First-principles data

compound  symmetry  case  functional  remark  result  expt.
tetragonal SnInNi6  P4/mmm, No. 123  -  BLYP  doubtful  density of states within about 0.2 eV of the Fermi level 0.941 states/eV per atom  -
orthorhombic GeS  Pnma  -  rVV10  -  energy of formation -0.44 eV per atom  formation enthalpy -69 kJ/mol (orthorhombic)
Sb  Pm-3m  -  DFT (r2SCAN)  -  lattice constant a 3.087 Å; density 6.873 g/cm³; mean distance to the nearest neighbour 3.087 Å; shortest distance from Sb to another atom 3.087 Å  a = 3.16 Å (diffraction); Sb (grey, R-3m): density 6.68 g/cm³ (293 K)
trigonal Hg2AsCl  P3m1, No. 156  constrained to the Cd2AsCl lattice  PBE+D3(BJ)  -  density of states within about 0.2 eV of the Fermi level 0.174 states/eV per atom  -